Computed values

Measurements on GaAs (F-43m) find a volume of 22.59 Å³/atom (diffraction).
Q: What does GGA-PBE give for wurtzite gallium monoarsenide [#186]?
A: The mean atomic volume is 23.7 Å3/atom.

Q: What does GGA-PBE give for the (112̄0) face of Mg₂PCl [#156] (7.9-Å-thick slab)?
A: The EA is 3.47 eV.

Q: What does PET-MAD-S 1.6 (machine-learned potential) give for CdMgSi₂As₄ [#82]?
A: The formation enthalpy is -0.30 eV per atom.

Task: estimate the MACE-MPA-0 (machine-learned potential) result for a neutral Sb vacancy in GeBiSbTe4 [R3m] (28-atom cell, from the pure elements) (remark: doubtful: it includes the strain energy of another functional's geometry).
Answer: defect formation energy 0.48 eV

Q: What does PBE+D3(BJ) give for LuRbOS [#160]?
A: The theoretical min. direct gap is 2.148 eV.

Task: estimate the PBE+D3(BJ) result for a two-dimensional (2D) nanosheet of HfSSe [#156] (5 layers thick).
Answer: EA 5.10 eV

Q: What does GGA-PBEsol give for the (001) surface of Cd2P3I [C2/c] (11.1 Å film) (remark: doubtful: a missing or small moment may come from starting with too little spin, or none)?
A: The EA is 4.89 eV.

Q: What does PET-OMat-S (machine-learned potential) give for the Snᵢ (q = 0) defect in SnCs₂BrI₅ [#107] (vs. pure elements, 36 atoms/cell)?
A: The defect formation energy is -0.81 eV.